First-principles data

We ran DFT-PBE on an ultrathin sheet of Bi2 Te3 and found that its VBM depth below vacuum is 5.4 eV. We ran PET-OMat-S (machine-learned potential) on C1 N3 Nb1 W3 (P3m1) and found that its volume per atom is 11 Å³ per atom. We ran DFT-PBEsol on Zr2Ti2CoPt (C2/m) (-2% biaxial strain in the (100) plane) and found that its unit-cell edge length a is 8.729 Å, its lattice parameter b is 5.195 Å, its c-axis length is 5.168 Å, its ρ is 9.091 g/cc, its average nearest-neighbour interatomic distance is 2.683 Å and its minimum distance from Co to its nearest neighbors is 2.540 Å. When ordered GaTe0.25Se0.75 (P3m1) (under uniaxial strain of +1.5% in the [11-20] direction) is calculated with DFT (LDA), the theoretical lowest direct bandgap is 0.319 eV. When Na6 O1 S5 (P31m) ((0001) in-plane biaxial strain of +1.2%) is calculated with DFT-PBEsol, the unit-cell edge length a is 7.520 Å, the c-axis length is 5.192 Å, the ρ is 2.052 g/cc, the average nearest-neighbour interatomic distance is 2.275 Å, the minimum distance from Na to its nearest neighbors is 2.325 Å and the d_max from Na to its first coordination shell is 3.232 Å. Measurements on unstrained SiC (P3m1) find a volume of 10.33 Å³/atom (diffraction). When 39R-SiC (under uniaxial strain of +1.5% in the [0001] direction) is calculated with DFT-PBEsol, the volume per atom is 10 Å³ per atom. When O6 Sn2 Sr1 Zn1 (R3) (cell parameters taken from ZnCdSn2O6) is calculated with DFT-PBE, the conduction-band effective mass is 0.23 m_0. When Bi1 Ca2 O6 Ta1 (P4/mmm) is calculated with SevenNet-0 (machine-learned potential), the volume per atom is 15 Å³ per atom. We ran SevenNet-0 (machine-learned potential) on C5 W6 (C2/m) (under uniaxial strain of +1% in the [100] direction) and found that its volume per atom is 11 Å³ per atom. When Na1 Sn3 (Pm-3m) is calculated with AM05, the lowest Γ-point phonon frequency excluding acoustic modes (imaginary reported as negative) is 49.80 1/cm. We ran PET-OMat-S (machine-learned potential) on Cd1 O2 Se1 Sn1 (P4/mmm) (remark: without LO-TO splitting) and found that its highest optical phonon frequency at Γ is 711 1/cm. In the lab, HInO2 (Pa-3) shows a = 5.315 Å (powder, X-ray diffraction). In the lab, HInO2 (Pmn21) shows a density of 6.25 g/cm³ (X-ray density). When pyrite-type HInO2 is calculated with DFT-PBEsol, the unit-cell edge length a is 5.321 Å, the ρ is 6.518 g/cc and the average nearest-neighbour interatomic distance is 1.457 Å.